Simulation summary

Calculations on Cr3Re4 (space group I4/mmm) (+2.25% shear strain between [100] and [001]) with MGGAC yield a density of states within about 0.2 eV of the Fermi level of 0.911 states/eV per atom.
With HSE06 hybrid DFT, we obtain for the Mn-Au-In compound MnAu$_3$In (space group No. 11) a density of states within about 0.2 eV of the Fermi level of 0.251 states/eV per atom, a spin polarisation near the Fermi level of -11.55 % and a largest spin moment on one atom of 4.541 μB.
Calculations on the Ru-Ni-Al compound RuNiAl$_2$ (space group No. 123) with GAM yield a density of states within about 0.2 eV of the Fermi level of 0.379 states/eV per atom, a mean Fermi velocity of 4.974 10⁵ m/s, a shear modulus (Hill average) of 114.4 GPa, a Young's modulus (Hill average) of 281.0 GPa, an elastic constant C11 of 279.7 GPa and an elastic constant C12 of 125.8 GPa.
With vdW-DF3-opt2, we obtain for B2 TiRu (space group Pm-3m) (+6.75% shear strain between [110] and [001]) a density of states within about 0.2 eV of the Fermi level of 0.265 states/eV per atom, a mean Fermi velocity of 7.117 10⁵ m/s, an energy relative to the unstrained cell of 17.88 meV/atom and a shear stress of 6.014 GPa.
With SG4, we obtain for AuAgCl$_5$ (gold silver chloride) (space group No. 12) (remark: doubtful: the cells may differ in a second way, such as a distortion that only some of them made, so their differences needn't come from the stated change) a density of states within about 0.2 eV of the Fermi level of 0.196 states/eV per atom.
Calculations on the Mn-In-Al compound Mn$_5$In$_2$Al (space group No. 139) with DFT-LDA yield a density of states within about 0.2 eV of the Fermi level of 1.008 states/eV per atom, a spin polarisation near the Fermi level of 3.70 % and a largest spin moment on one atom of 2.099 μB.
Calculations on Zr$_3$AlP (zirconium aluminum phosphide) (space group No. 63) with SOGGA11 yield a density of states within about 0.2 eV of the Fermi level of 0.796 states/eV per atom.
With DFT (PBEsol), we obtain for Sc$_2$FeVO$_6$ (scandium iron vanadium oxide) (space group No. 146) (remark: doubtful) a density of states within about 0.2 eV of the Fermi level of 0.388 states/eV per atom, a spin polarisation near the Fermi level of -100 % and a largest spin moment on one atom of 3.454 μB.
Calculations on Y4SnSiS2 (space group I-4m2) with rev-vdW-DF2+U yield a density of states within about 0.2 eV of the Fermi level of 0.245 states/eV per atom.
Calculations on the Cu-Ir compound Cu$_3$Ir$_4$ (space group No. 139) with DFT-LDA yield a density of states within about 0.2 eV of the Fermi level of 0.853 states/eV per atom.
With HSE06 hybrid DFT, we obtain for CsCl-type NiTi (pressure: 16 GPa) a density of states within about 0.2 eV of the Fermi level of 0.703 states/eV per atom and a mean Fermi velocity of 5.948 10⁵ m/s.
Calculations on the Ta-Cu-Ga compound TaCuGa$_2$ (space group No. 123) with r2SCAN meta-GGA yield a density of states within about 0.2 eV of the Fermi level of 0.206 states/eV per atom, a mean Fermi velocity of 7.925 10⁵ m/s, a shear modulus (Hill average) of 83.57 GPa, a Young's modulus (Hill average) of 213.5 GPa, an elastic constant C11 of 256.9 GPa and an elastic constant C12 of 110.2 GPa.
With r2SCAN meta-GGA, we obtain for La$_5$As$_4$Sb (space group No. 139) ((001) in-plane biaxial strain of +1.5%) a density of states within about 0.2 eV of the Fermi level of 0.047 states/eV per atom, an energy relative to the unstrained cell of 6.579 meV/atom and a mean in-plane stress, positive in tension of 2.235 GPa.
With DFT-LDA, we obtain for Cr3B4 (space group Immm) a density of states within about 0.2 eV of the Fermi level of 0.663 states/eV per atom.
With HSE06 hybrid DFT, we obtain for TiMoTaSe6 (space group P3m1) a density of states within about 0.2 eV of the Fermi level of 0.352 states/eV per atom.
With r2SCAN+D3(BJ), we obtain for Sn$_3$S$_4$Te$_2$ (space group No. 156) (biaxially strained by +2% in the (0001) plane, cell otherwise fixed) a density of states within about 0.2 eV of the Fermi level of 0.192 states/eV per atom, an energy relative to the unstrained cell of 7.597 meV/atom and a mean in-plane stress, positive in tension of 2.335 GPa.
With AM05, we obtain for the Mg-Zn-Pt compound MgZnPt$_6$ (space group No. 225) ((111) in-plane biaxial strain of -2.4%) a density of states within about 0.2 eV of the Fermi level of 0.859 states/eV per atom.
Calculations on the Fe-Al compound Fe$_3$Al (space group No. 139) ((001) in-plane biaxial strain of -3%) with r2SCAN meta-GGA yield a density of states within about 0.2 eV of the Fermi level of 0.685 states/eV per atom, a spin polarisation near the Fermi level of -40.79 % and a largest spin moment on one atom of 2.574 μB. In the lab, unstrained Fe3Al (Fm-3m) shows an ordered moment of 1.46 μB (for Fe, Fe II site, average).
With rev-vdW-DF2, we obtain for PtPdGe$_2$ (platinum palladium germanide) (space group No. 31) ((001) in-plane biaxial strain of -0.75%) a density of states within about 0.2 eV of the Fermi level of 0.278 states/eV per atom.
With r2SCAN meta-GGA, we obtain for the Hf-Mn-Co-Pt compound HfMnCoPt (space group No. 47) (at the lattice parameters of VMnCoPt) a density of states within about 0.2 eV of the Fermi level of 0.417 states/eV per atom, a mean Fermi velocity of 4.371 10⁵ m/s, a spin polarisation near the Fermi level of -85.87 % and a largest spin moment on one atom of 3.301 μB.
With DFT-LDA, we obtain for V$_2$Pt$_6$B (vanadium platinum boride) (space group No. 225) a density of states within about 0.2 eV of the Fermi level of 1.030 states/eV per atom, a spin polarisation near the Fermi level of 95.55 % and a largest spin moment on one atom of 2.031 μB.
With MS-PBEl, we obtain for Cr3CP (space group Cmcm) a density of states within about 0.2 eV of the Fermi level of 0.724 states/eV per atom, a spin polarisation near the Fermi level of 5.19 % and a largest spin moment on one atom of 0.914 μB.
With HSE12s, we obtain for Ti$_4$O$_5$ (titanium oxide) (space group No. 87) ((001) in-plane biaxial strain of -2%) (remark: doubtful) a density of states within about 0.2 eV of the Fermi level of 0.199 states/eV per atom.
Calculations on Sn (space group No. 221) with rSCAN yield a density of states within about 0.2 eV of the Fermi level of 0.554 states/eV per atom.
With r2SCAN+rVV10, we obtain for Cs$_2$PF$_6$ (space group No. 225) (remark: doubtful: the average over energy may be far from the value at the Fermi level itself, and can even change the other way) a density of states within about 0.2 eV of the Fermi level of 0.459 states/eV per atom.
With rev-vdW-DF2, we obtain for CuIrI$_6$ (copper iridium iodide) (space group No. 12) a density of states within about 0.2 eV of the Fermi level of 0.791 states/eV per atom.
Calculations on the Sc-Ir-Zn compound Sc$_3$Ir$_4$Zn (space group No. 166) with AM05 yield a density of states within about 0.2 eV of the Fermi level of 0.365 states/eV per atom.
Calculations on the Cr-Al compound Cr$_8$Al (space group No. 139) with DFT (PBEsol) yield a density of states within about 0.2 eV of the Fermi level of 0.726 states/eV per atom.
Calculations on the Ba-Pb compound BaPb (space group No. 2) with HISS yield a density of states within about 0.2 eV of the Fermi level of 0.343 states/eV per atom.
Calculations on ScPt$_5$Sb (scandium platinum antimonide) (space group No. 123) ([100] axis strained uniaxially by +2.4%) with HISS+SOC yield a density of states within about 0.2 eV of the Fermi level of 0.095 states/eV per atom, an energy relative to the unstrained cell of 5.136 meV/atom and a uniaxial stress, positive in tension of 4.222 GPa.
With r2SCAN+rVV10, we obtain for CuAu-type NiPt (under +4.5% shear between [001] and [100]) a density of states within about 0.2 eV of the Fermi level of 0.994 states/eV per atom, a mean Fermi velocity of 4.118 10⁵ m/s, a spin polarisation near the Fermi level of -61.45 %, a largest spin moment on one atom of 0.936 μB, an energy relative to the unstrained cell of 11.85 meV/atom and a shear stress of 6.518 GPa. Measurements on unstrained Ni0.5Pt0.5 (alloy, Fm-3m) find an ordered moment of 0.28 μB (for Ni, magnetic diffuse neutron scattering).
Calculations on TaPt$_2$Se$_3$Te$_3$ (space group No. 8) (pressure: 8 GPa) with r2SCAN+D3(BJ)-ATM+SOC yield a density of states within about 0.2 eV of the Fermi level of 0.484 states/eV per atom.